1. BiTa3 (P4/mmm): r2SCAN+rVV10 calculated energy band gap 0.00 eV
2. MoNa3O5 (I4/mmm): HSE06 hybrid DFT calculated energy band gap 3.32 eV
3. HgCsF2 (P-4m2): HSEsol calculated energy band gap 1.92 eV
4. TaKS4 (P1), start: r²SCAN: GW (G0W0 from r2SCAN) calculated energy band gap 2.68 eV
5. OsMg2TlO6 (P1): HSE06 hybrid DFT calculated energy band gap 2.01 eV
6. InAgS2 (P3m1): HSE06 hybrid DFT calculated energy band gap 1.69 eV; vs observed: InAgS2 (I-42d): band gap 1.87 eV (300 K)
7. SbB2O2F5 (P1): HSE06 hybrid DFT calculated energy band gap 6.87 eV
8. OsMg2Tl3O9 (P-3c1): HSE06 hybrid DFT calculated energy band gap 1.12 eV
9. Ba5B29O4 (C2): r2SCAN meta-GGA calculated energy band gap 0.09 eV
10. PbGe2O6 (P-31m): HSE06 hybrid DFT calculated energy band gap 1.65 eV
11. 3R-ZrCl2: HSE06 hybrid DFT calculated energy band gap 1.42 eV
12. BN (Pbam): HSE06+D3 calculated energy band gap 6.55 eV; vs observed: BN (hexagonal, P63/mmc): band gap 5.95 eV (single crystal, direct, estimated from experiment)
13. ZrScY2O5N (P31m): r2SCAN meta-GGA calculated energy band gap 2.56 eV
14. B2N2Se (P1): HSE06 hybrid DFT calculated energy band gap 2.77 eV
15. Nb2S3 (P21/m): r2SCAN meta-GGA calculated energy band gap 0.00 eV
16. Hg2AgTlSi2O2F12 (P1): HSEsol calculated energy band gap 1.88 eV